First-principles data

dysprosium chloride [C2/m, #12]; hybrid DFT (HSE06) (remark: 4f levels left out); calculated E$_{gap}$: 5.96 eV
Pd$_{3}$YS$_{4}$ [Pm$\bar{3}$n, #223]; DFT (r2SCAN); bulk modulus: 116 GPa
MgHg4S5 [I-4], (210) surface; r2SCAN+rVV10; E$_{surf}$: 0.45 J m⁻²
TiZr$_{2}$N [Immm, #71]; DFT (r2SCAN); intrinsic London penetration depth from r²SCAN, with any correction for spin-orbit coupling: 65 nm; intrinsic coherence length ξ$_{0}$ (r²SCAN, SOC-corrected where applicable): 2357 nm; r2SCAN λ⟨ω²⟩ with spin-orbit correction where applied: 260 meV²; logarithmic average phonon frequency ω$_{log}$: 20.5 meV
massicot (lead(II) oxide); r2SCAN+rVV10; elastic shear modulus: 15 GPa; Young's modulus (Y): 38 GPa
MoLuO$_{4}$ [P$\bar{1}$, #2]; an optimally tuned hybrid (PBE-based); optimally tuned short-range exact-exchange fraction: 24.9 %; mean-square spread of the Wannier orbital chosen for optimal tuning: 4.99 Å²
MoNbTa [Fmm2, #42]; r2SCAN+rVV10; bulk modulus: 215 GPa; vs experiment: MoNbTa (bcc, Im-3m): bulk modulus = 174 GPa (polycrystal, as laser-clad deposit, some gas porosity)
GaZn$_{2}$LiS$_{4}$ [I$\bar{4}$2m, #121]; DFT (r2SCAN); calculated E$_{gap}$: 3.10 eV
magnesium chromate [Cmcm, #63]; DFT (r2SCAN); bulk modulus: 72 GPa
SrYCuS3 [Pnma]; a photodiode's simulation (drift-diffusion, with HSE06's gap and AMSET on r2SCAN's bands); bandwidth (BW) as a photodiode: 1.37 GHz; efficiency-bandwidth product: 1.37 GHz; J$_{sat}$: 121.4 A/cm²; QE at 355 nm: 100 %
Zr$_{4}$N$_{3}$ [C2/m, #12]; anisotropic Eliashberg theory in r2SCAN; T$_{c}$ (anisotropic Eliashberg, r2SCAN, any SOC correction included): 1.3 K
Pt$_{8}$LaAs$_{2}$ [C2/m, #12]; isotropic Eliashberg theory in r2SCAN; r2SCAN superconducting transition temperature from isotropic Eliashberg theory: 0.1 K
Zn$_{2}$SrO$_{3}$ [Cmc2$_{1}$, #36], bands: hse06, direction: fastest, kelvin: 300, field: 100, length: 50, height: 1.37; ensemble Monte Carlo (on r2SCAN's valleys corrected by HSE06, with an input set by hand) (remark: with an input chosen by hand); mean electron velocity over the first 50 nm of travel (E = 100 kV/cm): 0.93 10⁷ cm/s; MC-simulated electron mobility μ$_{n}$ along the applied field: 160 cm² V⁻¹ s⁻¹
TaTmB$_{4}$ [Pbam, #55]; DFT (r2SCAN); average interband ε$_{2}$ from 800 to 2500 nm: 23.9; volume-normalized absorption cross-section of a small spherical particle in water, averaged over λ = 700–1350 nm: 5.2 μm² per μm³; volume-normalized absorption cross-section of a small spherical particle in water, averaged over λ = 400–700 nm: 11.7 μm² per μm³
Ga$_{2}$ZnGeN$_{4}$ [Pmn2$_{1}$, #31], temperature: 300; Boltzmann equation in r2SCAN; orientationally averaged κ$_{lat}$ at 300 K from r2SCAN: 91.87 W/m·K; lowest directional κ$_{L}$ at 300 K (r2SCAN, phonon BTE): 89.57 W/m·K; max-to-min anisotropy ratio of the phonon thermal conductivity at 300 K from r²SCAN BTE calculations: 1.06; mean phonon Γ/ω at 300 K (r2SCAN BTE): 0.45 %; relative coherence contribution to the lattice thermal conductivity at 300 K (BTE, r2SCAN): 0.26 %
PtLaBa$_{2}$ [P4/nmm, #129]; DFT (r2SCAN); average volume per atom: 46.0 Å³/atom
trigonal GST; r2SCAN+rVV10; ΔH$_{f}$: -0.07 eV per atom; vs experiment: formation enthalpy = -0.1107 eV/atom (layered tetradymite-like, 298 K, silver-saturated, extrapolated from 455-505 K, EMF of galvanic cells)
Co4InO8 [F-43m]; DFT (r2SCAN) (remark: the magnetic order is undecided); magnetic moment: 0.00 Bohr magnetons per atom
BeLiAs [P4/nmm, #129]; r2SCAN+rVV10; calculated E$_{gap}$: 1.39 eV
CuZn2AlS4 [I-42m]; DFT (r2SCAN); maximum electromechanical coupling coefficient k_t²: 0.3 %; maximum longitudinal piezoelectric strain coefficient: 1.7 pC/N; maximum longitudinal piezoelectric constant e$_{33}$: 0.17 C/m²; largest thin-film transverse piezoelectric coefficient e31,f: 0.16 C/m²; highest longitudinal piezoelectric g constant: 23.1 mV m/N; max. harvester FoM e$_{31}$,f²/ε: 0.4 GPa
calcite-type aluminum orthoborate; r2SCAN+rVV10; average volume per atom: 7.8 Å³/atom; vs experiment: volume = 7.91 Å³/atom (diffraction)
Sc5SbSe5 [C2/m], (010) surface; DFT (r2SCAN); work function: 3.60 eV
In$_{4}$GeS$_{4}$(210) surface [Pa$\bar{3}$, #205]; DFT (r2SCAN); E$_{surf}$: 0.62 J m⁻²
DyICl2 [C2/m]; r2SCAN+rVV10 (remark: 4f moments left out); magnetic moment: 0.00 Bohr magnetons per atom